Calculated properties

## BiSb in R3m, +3% uniaxial strain along [0001]
LDA results
remark: without LO-TO splitting
highest-frequency Γ mode without LO–TO splitting: 127 cm-1

## half-Heusler niobium iron antimonide
WC results
remark: without LO-TO splitting
highest-frequency Γ mode without LO–TO splitting: 266 cm-1

## NbAlN2 in P-3m1, -1.2% biaxial strain in the (0001) plane
MACE-MPA-0 (machine-learned potential) results
remark: without LO-TO splitting
highest-frequency Γ mode without LO–TO splitting: 672 cm-1

## AuGa2 in P4/mmm
GGA-PBE results
remark: without LO-TO splitting
highest-frequency Γ mode without LO–TO splitting: 227 cm-1

## MgCd3S2Se2 in P3m1, in the unit cell of MgZn3S2Se2
PET-MAD-S 1.6 (machine-learned potential) results
remark: without LO-TO splitting
highest-frequency Γ mode without LO–TO splitting: 446 cm-1

## CdFeO2 in P4/mmm
PET-OMat-S (machine-learned potential) results
remark: without LO-TO splitting
highest-frequency Γ mode without LO–TO splitting: 447 cm-1

## In2PAs in P-4m2
GGA-PBEsol results
remark: without LO-TO splitting
highest-frequency Γ mode without LO–TO splitting: 300 cm-1

## HgZnSeTe in P3m1
r²SCAN results
remark: without LO-TO splitting
highest-frequency Γ mode without LO–TO splitting: 174 cm-1

## HfMoZr2S8 in C2/m
MACE-MPA-0 (machine-learned potential) results
remark: without LO-TO splitting
highest-frequency Γ mode without LO–TO splitting: 318 cm-1

## RuCoSn2 in P21
SevenNet-0 (machine-learned potential) results
remark: without LO-TO splitting
highest-frequency Γ mode without LO–TO splitting: 220 cm-1

## anatase titanium dioxide in I41/amd
GGA-PBEsol results
remark: without LO-TO splitting
highest-frequency Γ mode without LO–TO splitting: 621 cm-1
lab value: highest zone-centre phonon 639 cm⁻¹ (anatase, powder, Raman)

## Au2PdIn in Pmmm
GGA-PBEsol results
remark: without LO-TO splitting
highest-frequency Γ mode without LO–TO splitting: 163 cm-1

## Ti2CuAl in P4/mmm
MACE-MPA-0 (machine-learned potential) results
remark: without LO-TO splitting
highest-frequency Γ mode without LO–TO splitting: 318 cm-1

## wurtzite zinc sulfide, +3% strain along the [1-100] axis, no transverse cell relaxation
GGA-PBE results
remark: without LO-TO splitting
highest-frequency Γ mode without LO–TO splitting: 312 cm-1
lab value: unstrained ZnS (F-43m): highest zone-centre phonon 276.9 cm⁻¹ (inelastic neutron scattering at room temperature)

## Si2GeSn in Pm
GGA-PBE results
remark: without LO-TO splitting
highest-frequency Γ mode without LO–TO splitting: 438 cm-1

## TiMo in Cmmm, -2.4% strain along the [010] axis, no transverse cell relaxation
EAM (force field) results
remark: doubtful: it relaxed to a cell whose proportions differ from the given one's by over 8%; without LO-TO splitting
highest-frequency Γ mode without LO–TO splitting: 301 cm-1

## LaRh3B in Pm-3m, +2.25% uniaxial strain along [001]
GGA-PBEsol results
remark: without LO-TO splitting
highest-frequency Γ mode without LO–TO splitting: 504 cm-1

## RhPtCd4 in I4/mmm
GGA-PBE results
remark: without LO-TO splitting
highest-frequency Γ mode without LO–TO splitting: 204 cm-1

## hcp Pt in P63/mmc
SevenNet-0 (machine-learned potential) results
remark: without LO-TO splitting
highest-frequency Γ mode without LO–TO splitting: 121 cm-1

## HfZr3O8 in I-42m, at 12 GPa
GGA-PBEsol results
remark: without LO-TO splitting
highest-frequency Γ mode without LO–TO splitting: 714 cm-1

## Cd2STe in P-4m2
WC results
remark: without LO-TO splitting
highest-frequency Γ mode without LO–TO splitting: 236 cm-1

## AgPbN in P63mc
PET-OMat-S (machine-learned potential) results
remark: without LO-TO splitting
highest-frequency Γ mode without LO–TO splitting: 388 cm-1

## K2SeBr3I3 in R3m
PET-OMat-S (machine-learned potential) results
remark: without LO-TO splitting
highest-frequency Γ mode without LO–TO splitting: 194 cm-1

## LiCaP in P-62m, (0001)-plane biaxial strain: +2%, cell clamped out of plane
GGA-PBEsol results
remark: without LO-TO splitting
highest-frequency Γ mode without LO–TO splitting: 380 cm-1